{"formula": "orthorhombic F8ReTi", "sg": "Cmmm, no. 65", "xc": "hybrid DFT (HSE06)", "V/N [Å³/atom]": 13.2}
{"formula": "hexagonal Br6ReV", "sg": "P-62m, no. 189", "xc": "r2SCAN+U+rVV10", "V/N [Å³/atom]": 28.0}
{"formula": "triclinic O10Pr6", "sg": "P1, no. 1", "xc": "DFT (r2SCAN)", "V/N [Å³/atom]": 15.7}
{"formula": "MgMnSi", "sg": "P4/nmm", "xc": "r2SCAN+rVV10", "V/N [Å³/atom]": 16.5}
{"formula": "tetragonal CoFePt2", "sg": "I4/mmm, no. 139", "xc": "r2SCAN+rVV10", "V/N [Å³/atom]": 13.5}
{"formula": "BiMnO3", "sg": "Pnma", "xc": "DFT-PBE", "V/N [Å³/atom]": 12.5}
{"formula": "tetragonal F4Tl2Zn", "sg": "I4/mmm, no. 139", "xc": "hybrid DFT (HSE06)", "V/N [Å³/atom]": 17.6}
{"formula": "tetragonal CdNaRbTe2", "sg": "I-4m2, no. 119", "xc": "DFT (r2SCAN)", "V/N [Å³/atom]": 35.2}
{"formula": "monoclinic FMnO3Ta", "sg": "P21, no. 4", "xc": "r2SCAN+U", "V/N [Å³/atom]": 12.2}
{"formula": "cubic O6SrTiW", "sg": "F-43m, no. 216", "xc": "DFT (r2SCAN)", "V/N [Å³/atom]": 12.8}
{"formula": "monoclinic CrLiMoO4", "sg": "C2/c, no. 15", "xc": "r2SCAN+U", "V/N [Å³/atom]": 11.0}
{"formula": "trigonal thallous telluride", "sg": "P-3m1, no. 164", "observed": "Tl2Te (C2/c): volume 32.68 Å³/atom (293 K, diffraction)", "xc": "r2SCAN+rVV10", "V/N [Å³/atom]": 34.5}